NaNbF6 (#148) by HSE => theoretical smallest direct gap 7.75 eV
K2PdC2 (#164) by HSE => theoretical smallest direct gap 2.29 eV; vs lab value: smallest direct gap = 2.55 eV (powder, diffuse reflectance)
MgTe (#136) by HSE => theoretical smallest direct gap 3.32 eV, theoretical band gap with SOC 3.08 eV; vs lab value: MgTe (F-43m): band gap = 3.5 eV (quoted in the Experimental column of Table 1); MgTe (phase not stated): band gap = 3.49 eV
CuAl2Si4O12 (#5) by r2SCAN+U+rVV10 => theoretical smallest direct gap 2.65 eV
CaAl2Si2-type BaMg2As2 by HSE => theoretical smallest direct gap 2.16 eV, theoretical band gap with SOC 1.57 eV
CsKAgPO4 (#62) by HSE => theoretical smallest direct gap 3.96 eV
KSrSb (#216) by HSE => theoretical smallest direct gap 2.16 eV, theoretical band gap with SOC 1.84 eV
PdP2 (#15) by r²SCAN => theoretical smallest direct gap 0.94 eV
BiSe2 (#12) by HSE => theoretical smallest direct gap 1.21 eV, theoretical band gap with SOC 0.65 eV
BiW2Se3SBr2Cl (P-1) by HSE => theoretical smallest direct gap 1.79 eV
Na4P2Se6 (#12) by HSE => theoretical smallest direct gap 2.77 eV, theoretical band gap with SOC 2.72 eV
Sr2CaTeO6 (#14) by HSE => theoretical smallest direct gap 5.57 eV, D_calc 5.24 g cm⁻³, energy above the convex hull of competing phases -32 meV per atom
Hf4As8O27 (#1) by HSE => theoretical smallest direct gap 4.27 eV, theoretical band gap with SOC 4.27 eV
ScS2 (#71) by HSE => theoretical smallest direct gap 1.51 eV
AgCr2F7 (#15) by HSE => theoretical smallest direct gap 4.25 eV
alpha-TeO2 (P41212) by HSE => theoretical smallest direct gap 4.26 eV; vs lab value: smallest direct gap = 3.79 eV (alpha-TeO2 (paratellurite), powder, diffuse reflectance spectroscopy)